When HfSi2 (Cmcm) at ambient pressure is measured, the volume is 16.23 Å³/atom (diffraction). C49 HfSi2 (pressure: 16 GPa) was studied in DFT (PBEsol), where its volume per atom equals 14.4 Å^3/atom.